{"formula": "tetragonal Nb1 Si1 Ti1", "sg": "P4/mbm", "xc": "r2SCAN meta-GGA", "formation energy from the elements [eV atom⁻¹]": -0.70}
{"formula": "monoclinic Cu1 F5 Ni1", "sg": "Cc", "xc": "r2SCAN+U", "formation energy from the elements [eV atom⁻¹]": -1.89}
{"formula": "tetragonal Pt5 Sc2 Ti1", "sg": "I4/mmm", "xc": "GGA-PBE", "formation energy from the elements [eV atom⁻¹]": -0.96}
{"formula": "monoclinic Cl3 Rb1 Ti1", "sg": "C2/m", "xc": "r2SCAN+U+rVV10", "formation energy from the elements [eV atom⁻¹]": -2.06, "experimental value": "Cl3 Rb1 Ti1 (phase not stated): formation enthalpy -246.6 kcal/mol"}
{"formula": "rhombohedral La₂O₃ (lanthanum(III) oxide)", "sg": "R3̄c", "xc": "r2SCANh", "formation energy from the elements [eV atom⁻¹]": -3.66, "experimental value": "La2O3 (trigonal, P-3m1): formation enthalpy -1793 kJ/mol"}
{"formula": "cubic B1 Hf1 Ir3", "sg": "Pm3̄m", "xc": "GGA-PBE", "formation energy from the elements [eV atom⁻¹]": -0.58}
{"formula": "cubic Au1 F6 Na1 Rb2", "sg": "Fm3̄m", "xc": "r2SCAN meta-GGA", "formation energy from the elements [eV atom⁻¹]": -2.30}
{"formula": "trigonal Ce1 Ni2 P2 Y1", "sg": "P3̄m1", "xc": "r2SCAN meta-GGA", "formation energy from the elements [eV atom⁻¹]": -1.31}
{"formula": "Mg2Si", "sg": "Pnma", "xc": "GGA-PBE", "formation energy from the elements [eV atom⁻¹]": -0.10, "experimental value": "Mg2Si (Fm-3m): formation enthalpy -67 kJ/mol"}
{"formula": "Tl3CdSbO5", "sg": "P-1", "xc": "r2SCAN+rVV10", "formation energy from the elements [eV atom⁻¹]": -1.17}
{"formula": "triclinic Cu1 F8 V1", "sg": "P1̄", "xc": "r2SCAN+U", "formation energy from the elements [eV atom⁻¹]": -2.18}
{"formula": "monoclinic Br5 K1 Mn1 Pd1", "sg": "P2₁/m", "xc": "r2SCAN+U+rVV10", "formation energy from the elements [eV atom⁻¹]": -1.08}